B2 AuCd (#221), ε<sub>biax</sub> = +2.4% in the (001) plane / DFT (r2SCAN) / calculated band-gap energy 0.00 eV
ordered Ga<sub>0.75</sub>Al<sub>0.25</sub>P (#25), [100]–[010] shear strain: +1.12% / PBE0@PBE (remark: doubtful: the k-points may have missed a band edge, or a crossing of bands) / calculated band-gap energy 2.85 eV
ScNi<sub>2</sub>Si<sub>2</sub> (scandium nickel silicide) (#139) / PW91 / calculated band-gap energy 0.00 eV
SnSi<sub>2</sub>O<sub>6</sub> (#5) / vdW-DF-C09 / calculated band-gap energy 2.91 eV
SnPtSe<sub>4</sub> (tin platinum selenide) (#164), ε<sub>biax</sub> = +0.75% in the (0001) plane / rVV10 / calculated band-gap energy 0.00 eV
GaAl<sub>2</sub>P<sub>3</sub> (gallium aluminum phosphide) (#156) / GW (G₀W₀@PBE) / calculated band-gap energy 2.21 eV
ordered Mg<sub>0.5</sub>Zn<sub>0.5</sub>O (#31), in the unit cell of CdZnO<sub>2</sub> / PBE0@PBE / calculated band-gap energy 3.66 eV [lab value: Mg0.5Zn0.5O (alloy): band gap = 4.5 eV (film, metastable solid solution)]
In<sub>2</sub>GaSb<sub>3</sub> (indium gallium antimonide) (#44) / DFT (r2SCAN) (remark: doubtful: the gap is so narrow that the bands may be crossed or inverted) / calculated band-gap energy 0.13 eV
WSSe (#164), ε<sub>biax</sub> = +3% in the (0001) plane / GW (G₀W₀@PBE) (remark: doubtful) / calculated band-gap energy 1.35 eV [lab value: WSSe (P3m1): optical gap = 1.89 eV (film, 1 layer, 4 K, reflectance contrast and photoluminescence)]
WMoS2Te2 (P3m1), +4.5% biaxial strain in the (0001) plane / HSE06@PBE / calculated band-gap energy 0.54 eV
LiVO<sub>3</sub> (lithium vanadium oxide) (#148) / vdW-DF-cx / calculated band-gap energy 2.60 eV [lab value: LiVO3 (C2/c): band gap = 3.1 eV (powder, 295 K, diffuse reflectance)]
Sr<sub>2</sub>FeOsO<sub>6</sub> (strontium iron osmium oxide) (#123) / DFT (PBEsol) / calculated band-gap energy 0.00 eV
W3MoSi8 (C2/m) / optB88-vdW / calculated band-gap energy 0.00 eV
ScInGa2O6 (R3), -0.75% biaxial strain in the (0001) plane / DFT (r2SCAN) / calculated band-gap energy 3.54 eV
niningerite (MgS) / PBEsol0 / calculated band-gap energy 4.35 eV
GaN (gallium nitride), +3% biaxial strain in (0001), no Poisson relaxation / GW (G₀W₀@PBE) / calculated band-gap energy 2.54 eV [lab value: unstrained GaN (wurtzite, P63mc): band gap = 3.39 eV (298 K)]
ordered PbS<sub>0.25</sub>Se<sub>0.75</sub> (#187) / DFT (LDA) / calculated band-gap energy 1.04 eV
Hf3ZrO8 (Pmm2), -0.8% biaxial strain in the (100) plane / DFT (PBEsol) / calculated band-gap energy 4.33 eV
tetragonal PbTiO3 (P4mm), +2.4% biaxial strain in the (001) plane, other dimensions held / hybrid DFT (HSE06) / calculated band-gap energy 2.97 eV
KNaGeAs2 (Ima2) / WC / calculated band-gap energy 0.65 eV
Sc2InGaN4 (P3m1), on the lattice of Sc2InAlN4 / DFT (PBEsol) / calculated band-gap energy 1.38 eV
MoSSe (#164) / LAK / calculated band-gap energy 0.75 eV [lab value: MoSSe (P3m1): band gap = 1.96 eV (film, 1 layer, 13 K, scanning tunnelling spectroscopy)]
19H-SiC / DFT (PBEsol) / calculated band-gap energy 1.91 eV [lab value: SiC (6H): band gap = 3.0 eV (indirect, approximate)]
Ba3Zr2O7 (I4/mmm), +4.5% shear strain between [110] and [001] / DFT (PBE) / calculated band-gap energy 3.18 eV